PET-OMat-S (machine-learned potential) gives TaCuCo<sub>4</sub> [F-43m] (remark: without LO-TO splitting) a maximum zone-center phonon frequency (no LO-TO splitting) of 393 1/cm.
hybrid DFT (HSE06) predicts that ScGaN<sub>2</sub> [P2/m] (+1.2% biaxial strain parallel to (100)) has a volume of 10.5 Å³/atom.
HLE17 predicts that FrLiMgTeSe [C2221] has a calculated energy band gap of 3.24 eV.
DFT (PBEsol) predicts that LaSc<sub>3</sub>S<sub>4</sub> [Pm-3m] (+1.5% biaxial strain parallel to (001)) (remark: without LO-TO splitting) has a maximum zone-center phonon frequency (no LO-TO splitting) of 391 1/cm.
SevenNet-0 (machine-learned potential) predicts that ScCu<sub>2</sub>NiB [P4/mmm] has an elastic stiffness c44 of 20.88 GPa, a Poisson's ratio from the Hill-averaged bulk and shear moduli of 0.378, a polycrystalline longitudinal elastic wave velocity v<sub>l</sub> of 6.004 km/s, a polycrystalline transverse sound velocity of 2.656 km/s and a Debye temperature from elastic constants of 381.1 K.
hybrid DFT (HSE06) predicts that TiNbC [R-3m] has a ΔE<sub>f</sub> of -0.69 eV atom⁻¹.
hybrid DFT (HSE06) gives Ti<sub>2</sub>S [P6<sub>3</sub>/mmc] a near-Fermi-level density of states (DOS, window half-width ≈ 0.2 eV) of 0.419 states/eV per atom.
DFT-LDA predicts that Ce<sub>2</sub>O<sub>2</sub>S [P-3m1] has a near-Fermi-level density of states (DOS, window half-width ≈ 0.2 eV) of 2.500 states/eV per atom, a spin polarization ratio near the Fermi energy of 72.53 % and a largest local spin magnetic moment μ<sub>spin</sub> of 0.775 μ_B.
DFT (r2SCAN) gives TaAu<sub>6</sub>Al [P4/mmm] a ΔE<sub>f</sub> of -0.01 eV atom⁻¹.
r2SCAN-L predicts that Ta<sub>2</sub>Ni<sub>3</sub>Ir [R-3m] has a volume of 13.6 Å³/atom.
DFT-LDA predicts that MoAl<sub>3</sub> [P4/mmm] has a volume of 15.2 Å³/atom. In experiments on MoAl3 (Cm), the volume is 15.11 Å³/atom (diffraction).
HSE06+D3(BJ) gives TaPt<sub>2</sub>SSe<sub>5</sub> [P3m1] (+1.6% biaxial strain parallel to (0001)) a near-Fermi-level density of states (DOS, window half-width ≈ 0.2 eV) of 0.236 states/eV per atom, a strain energy per atom of 6.134 meV per atom and a direction-averaged in-plane stress σ<sub>ip</sub> (positive for tension) of 3.077 GPa.